formula & symmetry & system & method & remark & result & experimental value \\
\hline
Zn$_{5}$SnS$_{6}$ & P3m1, trigonal & - & MACE-MPA-0+D3(BJ) (machine-learned potential) & - & mean atomic volume 21.0 Å³ per atom & - \\
MoNbTa$_{2}$P$_{4}$ & Pmm2, orthorhombic & - & PBEsol & - & formation energy from the elements -0.97 eV atom⁻¹ & - \\
ordered Hf$_{0.25}$Zr$_{0.75}$Se$_{2}$ & C2/m, monoclinic & -1.2% uniaxial strain along [100] & r2SCAN & - & maximum distance from Zr to its first-shell neighbors 2.965 Å; mean ε$_{trans}$ 0.232 % & - \\
Sn$_{2}$InAuLi$_{4}$ & R$\bar{3}$m, rhombohedral & - & revPBE & - & calculated band-gap energy 0.00 eV & - \\
ordered Hf$_{0.25}$Ti$_{0.75}$O$_{2}$ & C2/m, monoclinic & -1.6% uniaxial strain along [001] & PET-OMat-S (machine-learned potential) & - & energy relative to the unstrained structure 1.271 meV atom⁻¹; uniaxial tensile stress (negative in compression) -2.296 GPa & - \\
strontium stannate & Imma, orthorhombic & -1.5% biaxial strain in the (001) plane & PBEsol & - & mean atomic volume 13.0 Å³ per atom & unstrained SrSnO3 (Pnma): volume = 13.13 Å³/atom (diffraction) \\
ordered Sb$_{0.5}$P$_{1.5}$In & P$\bar{6}$m2, hexagonal & - & LDA & doubtful & mean density of states in a window of roughly ±0.2 eV centred on E$_{F}$ 0.404 states/eV per atom & - \\
Ir$_{2}$Pb$_{2}$O$_{5}$ & P4/mmm, tetragonal & - & LAK & - & mean density of states in a window of roughly ±0.2 eV centred on E$_{F}$ 0.300 states/eV per atom; spin polarisation of the electronic states near the Fermi level -66.74 %; highest spin magnetic moment among all atomic sites 0.973 μ_B & - \\
Mg8S7Se & P3m1 & - & LDA & - & directionally averaged hole effective mass (harmonic mean) 0.693 mₑ & - \\
PtBrCl & Cc, monoclinic & - & PBE & doubtful & directionally averaged hole effective mass (harmonic mean) 1.742 mₑ & - \\
calcium fluoride & Fm$\bar{3}$m, cubic & - & PW91 & - & calculated direct band gap 7.459 eV & smallest direct gap = 11.7 eV (fluorite, single crystal, Γ15-Γ1 interband transition, above exciton peak, reflection spectra) \\
half-Heusler NiTiSi & - & - & PBEsol & - & theoretical density 5.326 g cm⁻³; mean distance to the closest neighbouring atom 2.389 Å; a 5.517 Å; mean bond length between the Ti site and its 4 nearest neighbours 2.389 Å & - \\
CdSn2GeO4 & Cm & at 4.5 GPa & rev-vdW-DF2 & - & a 4.760 Å; cell parameter along the b axis 4.590 Å; c-axis lattice parameter 10.92 Å; theoretical density 6.846 g cm⁻³; mean distance to the closest neighbouring atom 2.115 Å; smallest first-neighbour distance of cadmium 2.231 Å & - \\
D022 GaMn$_{3}$ & - & +3% uniaxial strain along [100], other dimensions held & PBE & - & mean density of states in a window of roughly ±0.2 eV centred on E$_{F}$ 0.718 states/eV per atom; mean Fermi velocity ⟨v$_{F}$⟩ 3.079 10⁵ m/s; spin polarisation of the electronic states near the Fermi level -52.29 %; highest spin magnetic moment among all atomic sites 3.307 μ_B & unstrained GaMn3 (I4/mmm): ordered moment = 2 μB (powder, for Mn, neutron diffraction) \\
ordered GeS$_{0.5}$Se$_{0.5}$ & - & sheet & r2SCAN & doubtful: it relaxed to a cell whose proportions differ from the given one's by over 8% & VBM depth below vacuum 5.29 eV & - \\
InCaAs & P$\bar{6}$2m, hexagonal & - & PBE & without LO-TO splitting & highest optical phonon frequency at Γ 154 cm^-1 & - \\
BaZnAsF & P4/nmm & -2.4% uniaxial strain along [100] & PBEsol & - & energy relative to the unstrained structure 3.714 meV atom⁻¹; uniaxial tensile stress (negative in compression) -2.430 GPa & - \\
Sr2LaIrO6 & R-3 & - & PBE & - & mean atomic volume 15.2 Å³ per atom & - \\
pyrite-type CdSe2 & Pa-3 & +2% biaxial strain in the (001) plane, other dimensions held & PBE & - & calculated direct band gap 0.856 eV & - \\
WTa & Cmmm, orthorhombic & - & r2SCAN & - & mean density of states in a window of roughly ±0.2 eV centred on E$_{F}$ 0.724 states/eV per atom; mean Fermi velocity ⟨v$_{F}$⟩ 6.567 10⁵ m/s & - \\
BaAl2TiO6 & R32 & at 4.5 GPa & PET-OMAD-S+D3(BJ) (machine-learned potential) & - & mean atomic volume 10.2 Å³ per atom & - \\
TaNb2WC2 & P3m1 & -1% biaxial strain in the (0001) plane & PBE & - & strain along the (0001) plane normal 0.633 % & - \\
ScGa2AlO6 & P4/mmm & at 9 GPa & PBEsol & - & mean atomic volume 10.7 Å³ per atom & - \\
Ge5C3 & P-43m & - & LDA & - & mean atomic volume 13.7 Å³ per atom & - \\